In the lab, DyMg (Pm-3m) shows a volume of 27.13 Å³/atom (diffraction). With r2SCAN meta-GGA, we obtain for DyMg (Pm-3m) a mean atomic volume of 27 Å^3/atom.
With r2SCANh, we obtain for Ra2AcBiO6 (R-3) a calculated smallest direct gap of 3.83 eV, a crystallographic density Dx of 9.02 g/cm3 and a formation energy with respect to competing phases of -77 meV/atom.
With r2SCAN meta-GGA, we obtain for Ca2CrRuO6 (R-3) an E_f of -2.4 eV/atom.
With r2SCAN+rVV10, we obtain for half-Heusler LiCaAs a crystallographic density Dx of 2.78 g/cm3, a formation energy with respect to competing phases of 106 meV/atom and an atomisation energy per atom of 3.43 eV/atom.
Calculations on PtHf2O6 (P42/mnm) with r2SCAN meta-GGA yield a crystallographic density Dx of 9.92 g/cm3, a formation energy with respect to competing phases of 78 meV/atom and an atomisation energy per atom of 6.60 eV/atom.
With r2SCAN+rVV10, we obtain for M'-GdTaO4 a crystallographic density Dx of 8.91 g/cm3, a formation energy with respect to competing phases of -69 meV/atom and an atomisation energy per atom of 7.57 eV/atom.
Calculations on Sc3Ni4Al2Si2 (Immm, no. 71) with DFT (PBE) yield a bulk modulus B of 124 GPa.
Calculations on YRhSn (P-62m, no. 189) with r2SCAN meta-GGA yield a crystallographic density Dx of 8.21 g/cm3, a formation energy with respect to competing phases of -52 meV/atom, an atomisation energy per atom of 5.23 eV/atom and a total DOS at the Fermi energy of 0.59 per eV per atom.
Calculations on Zr2SiP6 (P-62m, no. 189) (spin-unpolarized) with r2SCAN meta-GGA yield a mean atomic volume of 17 Å^3/atom.
Calculations on AgHF3 (Pnma) with r2SCAN meta-GGA yield a crystallographic density Dx of 4.64 g/cm3 and an atomisation energy per atom of 3.00 eV/atom.
With HSE06 hybrid DFT, we obtain for hexagonal perovskite CsVCl3 an E_f of -2.1 eV/atom.
With HSE06 hybrid DFT, we obtain for Cs3TaSe5 (P63/m, no. 176) a calculated band gap of 0.0 eV.
With DFT (PBE), we obtain for BaLaScO4 (I4mm, no. 107) an E_f of -3.2 eV/atom.
With r2SCAN meta-GGA, we obtain for ZrCuAl (Imma, no. 74) a crystallographic density Dx of 6.19 g/cm3, a formation energy with respect to competing phases of 17 meV/atom, an atomisation energy per atom of 4.85 eV/atom and a total DOS at the Fermi energy of 0.51 per eV per atom.
With HSE06 hybrid DFT, we obtain for NaAg(OH)2 (C2/m, no. 12) an E_f of -1.0 eV/atom.
Calculations on Tl4PbO3 (P3m1) with r2SCAN meta-GGA yield an E_f of -0.7 eV/atom.
With r2SCAN meta-GGA, we obtain for ZrWC2 (R-3m, no. 166) a calculated band gap of 0.0 eV.
With r2SCAN meta-GGA, we obtain for SrCdTl (Pnma, no. 62) an E_f of -0.4 eV/atom.
Calculations on MnFe2TeSe3 (P1, no. 1) with r2SCAN meta-GGA yield an E_f of -0.4 eV/atom.
Calculations on Cs2ZnTiTe4 (I-42m, no. 121) with DFT (PBE) yield a net magnetic moment μ of 0.0 μ_B/atom.
With HSE06 hybrid DFT, we obtain for SmMnO3 (P63cm) a crystallographic density Dx of 6.44 g/cm3.
Calculations on TlCl2 (P4/nbm, no. 125) with r2SCAN+rVV10 yield an E_f of -1.0 eV/atom.
With HSE06 hybrid DFT, we obtain for SrAgP (I41md, no. 109) a calculated smallest direct gap of 0.86 eV.
With r2SCAN+D4, we obtain for BiCl3 (Cmcm) a net magnetic moment μ of 0.0 μ_B/atom.
With r2SCAN meta-GGA, we obtain for EuCo2Ge2 (I4/mmm, no. 139) a largest local moment of 6.72 Bohr magnetons, a magnetisation μ0M of 0.99 T, a modulus of the electron spin polarization P(EF) of 47 % and an E(lowest non-FM order) − E(FM) of 0.0 meV per magnetic atom.
With HSE06 hybrid DFT, we obtain for BaAc2O4 (I-42d, no. 122) a calculated band gap of 5.0 eV.
Calculations on SrHI (P4/nmm, no. 129) with HSE06 hybrid DFT yield a calculated band gap of 4.3 eV.
Calculations on La3HfSb5 (P63/mcm, no. 193) with DFT (PBEsol) yield a net magnetic moment μ of 0.0 μ_B/atom.
With r2SCAN meta-GGA, we obtain for LiZn2BO4 (I-4, no. 82) a crystallographic density Dx of 4.76 g/cm3 and an atomisation energy per atom of 4.81 eV/atom.
With HISS, we obtain for LiBaAsP6 (P21/m, no. 11) a calculated Eg (HISS) of 2.43 eV and a calculated excess of the smallest direct bandgap over the fundamental bandgap at the HISS level of 0.04 eV.
With r2SCAN meta-GGA, we obtain for BaIr3Sn4 (P4/mmm, no. 123) a shear modulus G of 36 GPa and a Young's modulus of 97 GPa.
Calculations on CrV4N5 (Amm2, no. 38) with DFT (PBE) yield an E_f of -1.0 eV/atom.